Calculated properties

compound & symmetry & system & method & remark & result & experiment \\
\hline
hexagonal PRuSc & P-62m & - & PBE & doubtful & density of states within about 0.2 eV of the Fermi level 0.320 states/eV per atom & - \\
trigonal HfNPbSb & P3m1 & - & PBE & - & density of states within about 0.2 eV of the Fermi level 0.423 states/eV per atom; mean Fermi velocity 8.193 10⁵ m/s & - \\
cubic CN₃Ti₄ & Pm-3m & pressure: 2.5 GPa & GFN1-xTB (tight binding) & - & volume 9.3 Å³ per atom & - \\
tetragonal Mo₆NbTa & P4/mmm & at the lattice parameters of TaNbCo₆ & PW91 & - & calculated band gap 0.00 eV & - \\
monoclinic Al₄As₂PSb & Pm & +1.5% [001] uniaxial strain & PBE & without LO-TO splitting & highest zone-center phonon 386 cm⁻¹ & - \\
trigonal Si₃Sn & P-3m1 & biaxially strained by -1.5% in the (10-10) plane, cell otherwise fixed & PBEsol & without LO-TO splitting & highest zone-center phonon 486 cm⁻¹ & - \\
BaSr2Ti3O9 & P4/mmm & -1.6% biaxial strain in the (001) plane & r²SCAN & - & volume 12.0 Å³ per atom & - \\
cubic Hf₃InN₄ & Pm-3m & - & LDA & - & density of states within about 0.2 eV of the Fermi level 0.305 states/eV per atom & - \\
trigonal CdMgO₄Zn₂ & P3m1 & 10% unlike-species pairs, P3m1 ordering & PBE & - & volume 13.4 Å³ per atom & - \\
tetragonal CNZr₂ & P4/mmm & - & r²SCAN & - & density of states within about 0.2 eV of the Fermi level 0.236 states/eV per atom; mean Fermi velocity 8.564 10⁵ m/s & - \\
rhombohedral AsF₆K & R-3 & - & PBEsol & - & electron effective mass 0.92 electron masses & - \\
Cd2STe & P3m1 & - & HSE06 & - & calculated band gap 0.68 eV & - \\
Ag & I4/mmm & - & PBE+rVV10L & - & density of states within about 0.2 eV of the Fermi level 0.269 states/eV per atom; mean Fermi velocity 14.12 10⁵ m/s & - \\
Pd3Nb2S8 & Pbam & on the lattice of Pd3Nb2Se8 & r2SCAN+rVV10 & doubtful: a control may not isolate what it is meant to, or may not be quite as described & hole mass (harmonic mean over directions) 0.972 m_e & - \\
trigonal CHgOZr & P3m1 & - & optB88-vdW & doubtful: the gap is so narrow that the bands may be inverted & electron effective mass 0.40 electron masses & - \\
MgFe2O4 & Fd-3m & - & PBE & not the ground state & density 4.290 g/cm³; mean distance to the nearest neighbour 2.007 Å; lattice constant a 8.524 Å; mean distance from the Mg site to its 4 nearest neighbours 1.989 Å & density 4.52 g/cm³ (spinel, given as specific gravity), a = 8.36 Å (spinel, 298 K) \\
ZrAs & Fm-3m & - & SevenNet-l3i5 (machine-learned potential) & - & volume 20.6 Å³ per atom & ZrAs (P63/mmc): volume 20.16 Å³/atom (diffraction) \\
monoclinic Ge₃N₈SiSn₂ & C2 & (001) plane strained biaxially by +3.6% & PBE & doubtful & hole mass (harmonic mean over directions) 1.561 m_e & - \\
tetragonal NbO₆ScSr₂ & P4/mmm & - & SevenNet-l3i5 (machine-learned potential) & - & formation energy -3.02 eV per atom & - \\
monoclinic GeNiPtSi & Pm & - & r2SCAN+rVV10 & - & density of states within about 0.2 eV of the Fermi level 0.249 states/eV per atom & - \\
monoclinic HNaO & P2₁/m & - & PBE & - & mean electronic relative permittivity 2.338; long-wavelength refractive index (mean over directions) 1.529 & HNaO (orthorhombic, Cmcm): refractive index 1.457 (at 589 nm, least principal value) \\
monoclinic As₃B₄Sb & Cm & (001) plane strained biaxially by -3% & LDA & - & energy relative to the unstrained cell 27.24 meV/atom; mean in-plane stress, positive in tension -10.51 GPa & - \\
KNaPt4Se3S3 & Cm & +0.8% biaxial strain in the (001) plane & PW91 & - & calculated smallest direct gap 0.981 eV & - \\
monoclinic As₂Ga₄PSb & Pm & (100) plane strained biaxially by -1.5% & GFN1-xTB (tight binding) & - & volume 24.3 Å³ per atom & - \\
monoclinic As₃Sb & Pm & pressure: 0.5 GPa & r²SCAN & - & volume 24.7 Å³ per atom & - \\
In4Te2SeS & Cm & - & PBE+D3(BJ) & without LO-TO splitting & highest zone-center phonon 263 cm⁻¹ & - \\
hexagonal As₂In₃P & P6₃mc & - & PET-OMat-S+D3(BJ) (machine-learned potential) & - & shear modulus (Hill average) 26.18 GPa; Young's modulus (Hill average) 67.87 GPa; elastic constant C11 92.02 GPa; elastic constant C12 41.68 GPa; elastic constant C13 30.55 GPa; elastic constant C33 110.5 GPa & - \\
trigonal Ga₂Ge₂Se₅ & P-3m1 & - & LDA & - & volume 20.9 Å³ per atom & - \\
trigonal CdS₂Se₂Zn₃ & P3m1 & (0001) plane strained biaxially by -3.6% & PBE & - & hole mass (harmonic mean over directions) 0.309 m_e; energy relative to the unstrained cell 22.83 meV/atom; mean in-plane stress, positive in tension -4.401 GPa & - \\
Ba3ZrSn2O9 & P4/mmm & - & PBEsol & - & electron effective mass 0.25 electron masses & - \\
rhombohedral Li₂NbO₆V & R3 & - & PBEsol & - & volume 9.9 Å³ per atom & - \\
δ-WN & P-6m2 & +1.2% biaxial strain in the (0001) plane & PET-MAD-S 1.6 (machine-learned potential) & - & volume 10.3 Å³ per atom & unstrained WN (P-6m2): volume 10.23 Å³/atom (diffraction) \\